First-principles data

HISS run on hcp Zn, started as Cmcm finished: volume = 14.8 Å³ per atom [measured: volume 15.21 Å³/atom (diffraction)]
r²SCAN run on tetragonal SnSi2Ge3 (#119), -1% uniaxial strain along [001] finished: volume = 23.4 Å³ per atom
HISS run on tetragonal NbCaO3 (#140) finished: volume = 12.2 Å³ per atom
PET-MAD-S 1.6 (machine-learned potential) run on rhombohedral Ga3ZnHf2 (#166) finished: volume = 16.4 Å³ per atom
r2SCAN-L run on rhombohedral ZnCdMgS3 (#160) finished: volume = 22.4 Å³ per atom
SevenNet-0 (machine-learned potential) run on CsKBiF6 (P3m1) finished: volume = 20.4 Å³ per atom
GGA-PBEsol run on α-Ti (P63/mmc), +2% uniaxial strain along [0001] finished: volume = 16.9 Å³ per atom [measured: unstrained Ti (P63/mmc): volume 17.66 Å³/atom (diffraction)]
SOGGA run on orthorhombic In2IrLa (#63) finished: volume = 22.4 Å³ per atom
HSE06 run on monoclinic Al2CuCo2 (#8) (remark: doubtful) finished: volume = 13.0 Å³ per atom
r2SCAN+rVV10 run on rhombohedral InSbGeTe4 (#160), -1% biaxial strain in the (0001) plane finished: volume = 30.0 Å³ per atom
r²SCAN run on hexagonal CaBaOSe (#186) finished: volume = 27.6 Å³ per atom
GGA-PBEsol run on Ca3NSb (Pm-3m) finished: volume = 22.1 Å³ per atom [measured: volume 22.87 Å³/atom (diffraction)]
GGA-PBEsol run on cubic SnNd3N (#221) finished: volume = 23.0 Å³ per atom
r2SCAN+D4 run on Cs2SrCdCl6 (Fm-3m), -0.8% biaxial strain in the (110) plane finished: volume = 31.9 Å³ per atom
HSE06 run on tetragonal Mn3Al2Zr (#123) finished: volume = 17.0 Å³ per atom
MACE-MPA-0 (machine-learned potential) run on hexagonal GaRuMg2 (#194) finished: volume = 18.1 Å³ per atom
PET-OMAD-S (machine-learned potential) run on trigonal Cd2BaO3 (#164) finished: volume = 15.1 Å³ per atom
HSE06 run on orthorhombic Mo2GeSi3 (#38) finished: volume = 13.6 Å³ per atom
r²SCAN run on orthorhombic Ca3BaO4 (#65) finished: volume = 15.7 Å³ per atom
LDA run on orthorhombic PdKCsCl4 (#47), -1.5% biaxial strain in the (001) plane finished: volume = 28.8 Å³ per atom
PET-OMat-S (machine-learned potential) run on rhombohedral Sc2TeS (#160), -2% biaxial strain in the (11-20) plane finished: volume = 20.8 Å³ per atom
r²SCAN run on tetragonal Co2FeGe (#123) finished: volume = 11.7 Å³ per atom
GGA-PBEsol run on tetragonal Al2ZnAuY (#107) finished: volume = 18.6 Å³ per atom
LAK run on rock salt CdO, +0.8% biaxial strain in the (001) plane finished: volume = 13.8 Å³ per atom [measured: unstrained CdO (Fm-3m): volume 12.94 Å³/atom (diffraction)]
r²SCAN run on SrSc2O4 (P21/m) finished: volume = 13.8 Å³ per atom
PET-OMat-S (machine-learned potential) run on hexagonal RuTi6Te2 (#189) finished: volume = 18.0 Å³ per atom
GGA-PBEsol run on tetragonal Al2CuTi (#99) finished: volume = 14.6 Å³ per atom
EAM (force field) run on tetragonal AuPt5 (#123), -1.2% biaxial strain in the (001) plane finished: volume = 16.0 Å³ per atom
r²SCAN run on tetragonal Zn2MgSe3 (#119) finished: volume = 23.8 Å³ per atom
HSE06 run on monoclinic LaS2 (#12) finished: volume = 25.9 Å³ per atom [measured: LaS2 (Pnma): volume 22.93 Å³/atom (diffraction)]
HSE06 run on cubic Zn3HgSe4 (#215) finished: volume = 24.6 Å³ per atom
SevenNet-l3i5 (machine-learned potential) run on orthorhombic ZnInTlSiTe4 (#23), +1.5% uniaxial strain along [100] finished: volume = 32.5 Å³ per atom